First-principles data

Task: estimate the r2SCAN+rVV10 result for MoPt2 (Immm) (-1.5% uniaxial strain along [100], other dimensions held).
Answer: density of states N(E) averaged over approximately EF ± 0.2 eV 0.586 states/eV per atom and average Fermi velocity 5.512 10⁵ m/s

Q: What does DFT-r2SCAN give for zinc-blende beryllium oxide (+1% biaxial strain in the (110) plane)?
A: The strain energy is 2.005 meV atom⁻¹ and the direction-averaged in-plane stress σip (positive for tension) is 5.178 GPa.

Task: estimate the DFT-HSE06 result for ZrTiW₂N₂ (Amm2, #38).
Answer: density of states N(E) averaged over approximately EF ± 0.2 eV 0.532 states/eV per atom

Q: What does SevenNet-0 (machine-learned potential) give for V₅Si (R3̄m, #166) (on the lattice of Ti5Si) (remark: doubtful: a control may not isolate what it is meant to, or may not be quite as described)?
A: The lowest optical-branch frequency at the BZ center (negative for an imaginary mode) is -56.52 cm^-1.

Task: estimate the DFT-HSE06 result for LaCoP (I4₁md, #109) (-0.8% biaxial strain in the (001) plane).
Answer: density of states N(E) averaged over approximately EF ± 0.2 eV 0.482 states/eV per atom, strain energy 1.679 meV atom⁻¹ and direction-averaged in-plane stress σip (positive for tension) -1.659 GPa

Q: What does r2SCAN+D3(BJ) give for Al₄PAs₂Sb (P4̄m2, #115)?
A: The electron effective mass m* is 0.32 m_0.

Task: estimate the DFT-PBEsol result for SnGe₇Si₄ (P1, #1) (+1.6% biaxial strain in the (001) plane, other dimensions held).
Answer: lowest optical-branch frequency at the BZ center (negative for an imaginary mode) 61.58 cm^-1

Q: What does DFT-PBEsol give for HfPd₂Ag (I4/mmm, #139)?
A: The c13 is 146.7 GPa, the c33 is 264.6 GPa, the c44 is 95.11 GPa, the ν_VRH is 0.320, the polycrystalline longitudinal sound velocity is 4.644 km/s and the polycrystalline shear wave velocity is 2.389 km/s.

Task: estimate the DFT-HSE06 result for NaBiSeTe (R3m, #160).
Answer: calculated direct band gap 2.022 eV

Q: What does DFT-r2SCAN give for cubic cadmium sulphide (F4̄3m, #216) (remark: doubtful)?
A: The average lattice thermal conductivity at 300 K is 15.84 W m⁻¹ K⁻¹ and the directionally averaged lattice thermal conductivity at 300 K without isotope scattering is 16.73 W m⁻¹ K⁻¹.
Experiment gives CdS (P63mc) a thermal conductivity of 0.16 W/(cm K) (283 K).

Q: What does DFT-HSE06 give for CaAlF₆ (Fm3̄m, #225) (remark: without LO-TO splitting)?
A: The highest phonon wavenumber at q = 0 (without LO–TO splitting) is 586 cm^-1.

Task: estimate the MACE-MPA-0 (machine-learned potential) result for MgAu2Al (P4/mmm).
Answer: polycrystalline shear modulus in the Voigt-Reuss-Hill approximation 25.87 GPa, Young's modulus E in the Hill approximation 71.21 GPa, c11 141.3 GPa, c12 56.22 GPa, c13 88.81 GPa and c33 115.7 GPa

Task: estimate the DFT-HSE06 result for hcp Ru (P63/mmc) (-1.5% uniaxial strain along [11-20]) (remark: doubtful).
Answer: strain energy 5.947 meV atom⁻¹

Task: estimate the DFT-PBEsol result for MgZnSe2 (Pna21).
Answer: static k value 8.6

Q: What does rev-vdW-DF2 give for CaThBr6 (C2/m)?
A: The calculated energy band gap is 3.70 eV.

Task: estimate the DFT-HSE06 result for Hf₂PtH₂ (I4/mmm, #139).
Answer: lowest optical-branch frequency at the BZ center (negative for an imaginary mode) 103.4 cm^-1

Q: What does DFT-PBEsol give for Mg2LiCuV2O8 (Amm2)?
A: The electron effective mass m* is 3.78 m_0.

Task: estimate the DFT-PBEsol result for Cs₂HgClBr₃ (Immm, #71) (-0.5% biaxial strain in the (100) plane) (remark: without LO-TO splitting).
Answer: highest phonon wavenumber at q = 0 (without LO–TO splitting) 182 cm^-1

Q: What does PET-OMat-S (machine-learned potential) give for Sc₂TeS (R3m, #160)?
A: The bulk modulus is 80 GPa.

Task: estimate the DFT (LDA) result for TiSiC₂ (P4̄m2, #115).
Answer: bulk modulus 199 GPa

Task: estimate the DFT (LDA) result for B7NP6 (I-4m2) (remark: doubtful: it includes the strain energy of another functional's geometry).
Answer: E_f -0.41 eV atom⁻¹

Task: estimate the BKS (force field) result for beta-cristobalite SiO2 (I-42d).
Answer: volume 16.9 Å3/atom
When SiO2 (P3221) is measured, the volume is 13.03 Å³/atom (diffraction).

Q: What does DFT-HSE06 give for CsAgO₂ (Pmmm, #47)?
A: The E_f is -0.45 eV atom⁻¹.

Q: What does BEEF-vdW give for MgSbO₂F (P2₁/m, #11) (-1% uniaxial strain along [001])?
A: The strain energy is 0.358 meV atom⁻¹ and the uniaxial stress (tension positive) is -0.730 GPa.

Q: What does SevenNet-0 (machine-learned potential) give for BaSeI (Immm, #71)?
A: The volume is 42.2 Å3/atom.

Q: What does PET-MAD-S 1.6+D3(BJ) (machine-learned potential) give for Y₄Se₃SCl₄ (Fmm2, #42) (+0.75% shear strain between [100] and [001]) (remark: without LO-TO splitting)?
A: The highest phonon wavenumber at q = 0 (without LO–TO splitting) is 276 cm^-1.

Q: What does r2SCANh give for InAl₃N₄ (P3m1, #156) (+3% uniaxial strain along [0001])?
A: The calculated energy band gap is 2.18 eV.

Q: What does PET-OMAD-S (machine-learned potential) give for SiGe₅ (P6₃mc, #186)?
A: The lowest optical-branch frequency at the BZ center (negative for an imaginary mode) is 39.48 cm^-1, the average lattice thermal conductivity at 300 K is 27.79 W m⁻¹ K⁻¹, the κph(300 K) perpendicular to the c axis is 30.81 W m⁻¹ K⁻¹, the c-axis phonon thermal conductivity κph at T = 300 K is 21.77 W m⁻¹ K⁻¹ and the directionally averaged lattice thermal conductivity at 300 K without isotope scattering is 31.01 W m⁻¹ K⁻¹.

Task: estimate the DFT-PBEsol result for Mg₂HgZn₅Te₈ (P3m1, #156).
Answer: E_f -0.45 eV atom⁻¹

Q: What does PET-OMAD-S (machine-learned potential) give for MnP-type WP (Pnma)?
A: The volume is 14.3 Å3/atom.
In the lab, it shows a volume of 14.39 Å³/atom (diffraction).

Q: What does DFT-r2SCAN give for La₂PtSi₃ (Imm2, #44) (remark: without LO-TO splitting)?
A: The highest phonon wavenumber at q = 0 (without LO–TO splitting) is 393 cm^-1.

Q: What does SevenNet-l3i5 (machine-learned potential) give for K₂NaInBr₄ (P2/m, #10)?
A: The lowest optical-branch frequency at the BZ center (negative for an imaginary mode) is 32.60 cm^-1.